DFT results

Task: estimate the r2SCAN+rVV10 shifted to the HSE06 gap result for LiCuPaTe₃ (space group Cmcm).
Answer: a-axis refractive index at 589 nm 2.79, refractive index along the b axis at 589 nm 3.36 and refractive index n in the crystallographic c direction at λ = 589 nm 3.99

Q: What does r2SCAN+rVV10 shifted to the HSE06 gap give for SrYScTe4 (space group P2/m)?
A: The n (λ = 589 nm, E nearly ⊥ ab) is 3.03, the refractive index along the b axis at 589 nm is 3.55 and the n (λ = 589 nm, E at 7° to a) is 4.15.

Q: What does r2SCAN shifted to the HSE06 gap give for anticotunnite sodium monosulfide?
A: The a-axis refractive index at 589 nm is 1.99, the refractive index along the b axis at 589 nm is 1.98 and the refractive index n in the crystallographic c direction at λ = 589 nm is 1.99.

Q: What does r2SCAN shifted to the HSE06 gap give for BaCu₄Te₃ (space group Cmcm)?
A: The a-axis refractive index at 589 nm is 3.96, the refractive index along the b axis at 589 nm is 3.51 and the refractive index n in the crystallographic c direction at λ = 589 nm is 3.71.

Q: What does r2SCAN shifted to the HSE06 gap give for AuPuF₆ (space group P1̄)?
A: The refractive index at 589 nm in a direction 23° from the b axis is 1.77, the n (λ = 589 nm, E at 52° to a) is 1.91 and the refractive index at 589 nm at 22° to the c axis is 2.12.

Task: estimate the r2SCAN shifted to the HSE06 gap result for LaCuSnS3 (space group Pnma).
Answer: a-axis refractive index at 589 nm 3.40, refractive index along the b axis at 589 nm 3.71 and refractive index n in the crystallographic c direction at λ = 589 nm 3.39

Task: estimate the r2SCAN shifted to the HSE06 gap result for RuP₃O₉ (space group P1̄).
Answer: refractive index at 589 nm in a direction 8° from the b axis 1.62, n (λ = 589 nm, E at 25° to a) 1.68 and refractive index at 589 nm at 28° to the c axis 1.70

Task: estimate the r2SCAN shifted to the HSE06 gap result for alpha-sodium metathioantimonite.
Answer: refractive index along the b axis at 589 nm 2.84, refractive index at 589 nm nearly normal to the bc plane 3.08 and refractive index at 589 nm at 6° to the c axis 3.45

Q: What does r2SCAN shifted to the HSE06 gap give for SrI₂·2H₂O (space group C2/c)?
A: The n (λ = 589 nm, E nearly ⊥ ab) is 1.93, the n (λ = 589 nm, E at 8° to a) is 1.96 and the refractive index along the b axis at 589 nm is 1.97.

Measurements on Sr2SiO4 (P21/c) find a refractive index of 1.732 (at 589 nm, middle principal value, immersion).
Task: estimate the r2SCAN shifted to the HSE06 gap result for distrontium silicate (space group P2₁/m).
Answer: refractive index along the b axis at 589 nm 1.70, n (λ = 589 nm, E at 49° to a) 1.71 and refractive index at 589 nm at 30° to the c axis 1.73

Q: What does r2SCAN+rVV10 shifted to the HSE06 gap give for Rb₂SrU₂S₇ (space group I4/mmm)?
A: The ordinary index n_o at 589 nm (E ⊥ c) is 2.93 and the refractive index n in the crystallographic c direction at λ = 589 nm is 2.89.

Q: What does r2SCAN+rVV10 shifted to the HSE06 gap give for C14H12F2N4S2 (space group P-1)?
A: The refractive index at 589 nm in a direction 24° from the b axis is 1.66, the refractive index at 589 nm at 38° to the c axis is 2.03 and the n (λ = 589 nm, E at 6° to a) is 2.04.

Task: estimate the r2SCAN shifted to the HSE06 gap result for BaAuNpO6 (space group C2).
Answer: refractive index at 589 nm at 15° to the c axis 2.06, n (λ = 589 nm, E at 20° to a) 2.29 and refractive index along the b axis at 589 nm 2.33

Task: estimate the r2SCAN shifted to the HSE06 gap result for PdSc₂NpO₈ (space group Cmmm).
Answer: a-axis refractive index at 589 nm 2.60, refractive index along the b axis at 589 nm 2.32 and refractive index n in the crystallographic c direction at λ = 589 nm 2.72

Task: estimate the r2SCAN shifted to the HSE06 gap result for IrSiS (space group P21/c).
Answer: refractive index at 589 nm at 3° to the c axis 3.96, refractive index at 589 nm nearly normal to the bc plane 3.99 and refractive index along the b axis at 589 nm 4.28

Task: estimate the r2SCAN+rVV10 shifted to the HSE06 gap result for C17H14ClN3O4 (space group C2/c).
Answer: refractive index n in the crystallographic c direction at λ = 589 nm 1.56, refractive index along the b axis at 589 nm 1.98 and n(589 nm) for E ⊥ bc 2.15